When Hᵢ× in cubic Ru (space group Fm3̄m) (27-atom supercell) is calculated with r2SCAN, the maximum change in position of a host atom is 0.038 angstrom.
When monoclinic Al₂AsSb (space group Cm) is calculated with PBE, the calculated maximum bandgap in the neighbourhood of the Fermi energy is 0.525 eV and the calculated energy separation between the highest filled and lowest empty states is 0.525 eV.
When Sb_Ge (site 2 of 2) in orthorhombic Si₄CGe₃ (space group Amm2) (sublattice concentration 1/12) is calculated with AM05, the N(E) within ~0.4 eV of EF is 0.140 states/eV per atom.
When α-cristobalite GeO2 (space group P41212) is calculated with PET-MAD-S 1.6+D3(BJ) (machine-learned potential), the average volume per atom is 14.2 Å3/atom. Measurements on GeO2 (P42/mnm) find a volume of 9.23 Å³/atom (diffraction).
We ran PBE on the (11-20) surface of CoCu3Al2 (space group R-3m) (5.8 Å film) and found that its N(E) within ~0.2 eV of EF is 0.672 states/eV per atom and its max. atomic spin moment ms is 1.244 μ_B.
When V_Ga× in rhombohedral InGaS₃ (space group R3c) (40-atom supercell) is calculated with optB86b-vdW, the calculated maximum bandgap in the neighbourhood of the Fermi energy is 0.751 eV and the calculated energy separation between the highest filled and lowest empty states is 0.000 eV. In the lab, undoped InGaS3 (P61) shows a band gap of 2.73 eV (imaging spectroscopic ellipsometry).
We ran PBE on a neutral Li vacancy in Li2Mg4PtNi (space group R-3m) (32-atom cell) and found that its N(E) within ~0.4 eV of EF is 0.417 states/eV per atom.
We ran HSE06@PBE on rock-salt NaF (space group Fm3̄m) and found that its calculated direct band gap is 8.250 eV. Experimentally, it has a band gap of 11.5 eV (approximate value).
We ran PBEsol on the (100) face of matlockite (PbFCl) (8.1 Å slab) and found that its valence band maximum below the vacuum level is 6.74 eV.
We ran PBE on Mn substituting for Fe (next to 8 Fe) in Fe3Al (space group Fm-3m) (1 in 24) and found that its N(E) within ~0.4 eV of EF is 1.022 states/eV per atom, its spin polarization near the Fermi level is -28.18 %, its total spin moment ms of the cell is 46.52 μ_B and its max. atomic spin moment ms is 2.374 μ_B.
We ran PET-MAD-S 1.6 (machine-learned potential) on tetragonal NaTlGa₂Te₄ (space group I422) and found that its polycrystalline shear wave velocity is 1.474 km s⁻¹ and its Debye temperature (elastic) is 156.5 K.
When the (10-11) surface of HfFe6Ge6 (space group P6/mmm) (3.8 Å film) is calculated with SevenNet-0 (machine-learned potential) (remark: not the ground state), the surface formation energy is 1.25 J/m^2.